Compound	System	Theory	Computed VBM–CBM gap [eV]	experimental value
rock-salt scandium nitride	pressurized to 4 GPa	PBE	0.00	ScN (rock salt, Fm-3m) at ambient pressure: band gap = 1.2 eV (ARPES)
pyrite-type ruthenium disulfide	-	HSE06	1.55	band gap = 1.3 eV (indirect)